LiCaScN2 in No. 156 by r2SCAN+rVV10 → maximum electromechanical coupling coefficient k_t² 3.6 %, maximum longitudinal piezoelectric strain coefficient 8.6 pC/N, piezoelectric coefficient e33 along the direction of its maximum 0.87 C/m², largest thin-film transverse piezoelectric coefficient e31,f 0.77 C/m², highest longitudinal piezoelectric g constant 68.4 mV m/N, largest ratio of the squared effective piezoelectric coefficient e31,f to the absolute permittivity 4.8 GPa
NaLi2Br3 in No. 36 by DFT-r2SCAN (remark: without LO-TO splitting) → ω_max(Γ) 331 cm^-1
LiCaN in No. 62 by DFT-HSE06 → heat of formation -0.63 eV/atom [expt.: formation enthalpy = -217 kJ/mol (powder, high-temperature oxide melt drop solution calorimetry)]
Na2ThP2 in No. 164 by r2SCAN+rVV10 → heat of formation -1.03 eV/atom
Li2Mg(CN2)2 in P-3m1 by DFT-HSE06 → calculated smallest valence-to-conduction band separation at the same k-point 5.37 eV, density ρ 2.05 g/cm³, formation energy with respect to competing phases 24 meV/atom
Ti2InN MAX phase by r2SCAN+rVV10 → volume per atom 14.2 Å^3/atom
ZrIrBi in No. 216 by r2SCAN with spin-orbit coupling → r2SCAN valence-band split-off energy 0.713 eV, r2SCAN spin splitting at the valence band maximum 0.000 meV, CB-edge spin splitting Δc from r2SCAN 0.000 meV, αR (CBM, r2SCAN) 0.00 eV Å, r2SCAN VBM valley splitting 0.000 meV
RbTl2F3 in No. 123 by DFT-r2SCAN → heat of formation -2.12 eV/atom
NaSn(SO4)F in No. 2 by DFT-HSE06 → calculated band-gap energy 4.67 eV
Y2C in R-3m by DFT-PBEsol → magnetic moment per atom 0.13 Bohr magnetons per atom
PSBr in No. 57 by rev-vdW-DF2 → volume per atom 30.4 Å^3/atom
Sr3WN4 in P-421c by DFT-HSE06 → calculated band-gap energy 3.22 eV